6-MnP4 (P-1): theory against experiment

### Density
| source | value | notes |
|---|---|---|
| DFT-r2SCAN | 4.1 g/cm³ | calculated |
| measured | 4.07 g/cm³ | triclinic 6-layer (6L), 298 K, X-ray density |

### Band gap
| source | value | notes |
|---|---|---|
| DFT-r2SCAN | 0.68 eV | calculated |
| DFT-HSE06 | 1.63 eV | calculated |
| measured | 0.54 eV | triclinic 6-layer (6L), single crystal, 300 to 420 K, thermal gap, twice the resistivity activation energy, resistivity vs temperature |

### Volume
| source | value | notes |
|---|---|---|
| DFT-r2SCAN | 14.5 Å³/atom | calculated |
| measured | 14.60 Å³/atom | diffraction |